formula & space group & system & theory & remark & result & experiment \\
\hline
molybdenum ditelluride & P6$_3$/mmc & - & the study of doping limits (r2SCAN+rVV10, against HSE06's band edges) & - & n-type pinning energy below the CBM -0.86 eV; p-type doping limit above the VBM -1.19 eV & - \\
Cu$_2$ZnSnSe$_2$S$_2$ & C2 & - & the study of doping limits (r2SCAN, against HSE06's band edges) & - & p-type doping limit above the VBM 0.06 eV; n-type pinning energy below the CBM 0.31 eV & - \\
SrCu4Si & P-6m2 & - & DFT (r2SCAN) & - & volumetric mass density 6.42 g/cm^3; cohesive energy of the solid 3.80 eV/atom; DOS at the Fermi level 0.523 per eV per atom & - \\
(10$\bar{1}$)-oriented Mg$_8$Cd$_{15}$SiS$_{24}$ surface & P1 & - & DFT (r2SCAN) & - & surface energy σ 0.43 J m-2 & - \\
(310)-oriented Ta$_2$V$_3$Si$_3$ surface & I4cm & - & DFT (r2SCAN) & - & E$_{vac}$ − E$_F$ 4.25 eV & - \\
Zr$_4$ReO$_3$(PO$_4$)(P$_2$O$_7$)$_3$ & P1 & - & DFT (r2SCAN) & - & net magnetization 0.00 Bohr magnetons per atom & - \\
In$_6$MoO$_{12}$ & R$\bar{3}$ & sodium on the indium site (NaIn) & r2SCAN, against HSE06's band edges & - & E$_C$ − E$_D$ 2.16 eV; acceptor transition level relative to the valence band maximum 1.51 eV; depth of the defect's deepest level from the nearer band edge 1.51 eV & - \\
SnHgCs$_{2}$Te$_{4}$(110) surface & #121 & - & r2SCAN+rVV10 & may be polar & surface energy σ 0.51 J m-2 & - \\
Rb2ZrTe3 & P21/c & - & r2SCAN+rVV10 & - & formation energy -1.22 eV/atom & - \\
ordered Mg$_{0.2}$Zn$_{0.8}$S & I$\bar{4}$ & - & the study of doping limits (r2SCAN+rVV10, against HSE06's band edges) & - & p-type doping limit above the VBM -0.18 eV; n-type pinning energy below the CBM 0.29 eV & - \\
Ca$_4$Al$_2$N & I4$_1$/amd & - & DFT (r2SCAN) & - & cell volume per atom 23.9 Å^3/atom & - \\
ordered Mg$_{0.25}$Cd$_{0.75}$Te & Amm2 & sulfur interstitial defect ($\mathrm{S_{i}}$) & r2SCAN+rVV10 & - & binding energy for single-S insertion -0.59 eV; volume change on inserting one S atom 19.6 Å³; net cell magnetic moment change ΔM for one added S atom 0.00 μB & - \\
Ni$_3$Si$_2$ & Cmcm & helium interstitial defect ($\mathrm{He_{i}}$) & DFT (r2SCAN) & - & binding energy for single-He insertion -2.44 eV; volume change on inserting one He atom 4.5 Å³; net cell magnetic moment change ΔM for one added He atom 0.00 μB & - \\
DyAg7Al5 & Imm2 & ion: Al, by: vacancy, directions: 1 & r2SCAN (on a learned potential's structures, which DFT didn't relax again where its forces were small, with any size correction from that potential's own relaxations) & - & Al vacancy migration barrier along the lowest-energy path 0.47 eV & - \\
A15 Nb$_3$Si & - & sulfur interstitial defect ($\mathrm{S_{i}}$) & DFT (r2SCAN) & with the framework broken & binding energy for single-S insertion -0.78 eV & - \\
Be$_4$TeO$_7$ & F$\bar{4}$3m & - & a calculation of effective masses (r2SCAN on HSE06's structure, without spin-orbit coupling) & - & conduction-band density of states effective mass 0.35 m0; hole density-of-states effective mass 6.16 m0; average hole effective mass 2.57 m0; lightest principal electron mass 0.35 m0; heaviest principal electron mass 0.35 m0; absolute CBM offset between spin channels 0.00 eV & - \\
(013)-oriented Sc$_2$SbS surface & Pnma & - & DFT (r2SCAN) & on (013), next to Sc & energy of dissociatively adsorbed NH$_3$ with adjacent fragments, using the r²SCAN functional -1.48 eV & - \\
ordered Mg$_{0.875}$Hg$_{0.0625}$Cd$_{0.0625}$O & P4/mmm & - & hybrid DFT (HSE06) & - & bandgap calculated with spin–orbit coupling (SOC) 2.82 eV; volumetric mass density 4.73 g/cm^3; energy above the lowest-energy combination of other phases 95 meV/atom & - \\
Ca$_2$Pt$_7$AlAs$_3$ & I$\bar{4}$m2 & - & DFT (r2SCAN) & with spin-orbit coupling & energy above the lowest-energy combination of other phases 32 meV/atom & - \\
TiAl2 & Cmmm & (131) surface & RPBE & - & H adsorption energy (RPBE) -0.62 eV; adsorption energy of OH calculated with the RPBE functional -1.29 eV; RPBE adsorption energy difference ΔE_H − ΔE_OH 0.67 eV & - \\
Sn$_8$Ge$_{15}$ReO$_{48}$ & P1 & - & DFT (r2SCAN) & - & cell volume per atom 13.3 Å^3/atom & - \\
TiRh36Sn23 & R3 & - & DFT (r2SCAN) & - & cell volume per atom 17.7 Å^3/atom & - \\
CuGa15Bi8P8 & C2 & (22-1) surface & r2SCAN+rVV10 & - & surface energy σ 0.70 J m-2 & - \\
TlScS$_2$ & P6$_3$/mmc & - & HISS & - & computed E$_g$ (HISS) 1.59 eV; offset of the lowest direct gap above the band gap calculated with HISS 1.52 eV & band gap 1.51 eV (optical) \\